## tetragonal Sr4ZnAu (P4/mmm)
HSE results
calculated Eg: 0.00 eV

## tetragonal AuCu (I4_1/amd)
HSE results
atomic volume: 15.0 Å^3/atom
lab value: AuCu (P4/mmm): volume = 14.39 Å³/atom (diffraction)

## cubic rubidium silver bismuth chloride (Fm-3m), using the Cs2AgBiCl6 cell parameters
mBJ results
harmonic average of the effective mass of holes over crystal directions: 0.506 m_0

## rhombohedral TiSi5C6 (R3)
MS1 results
atomic volume: 10.9 Å^3/atom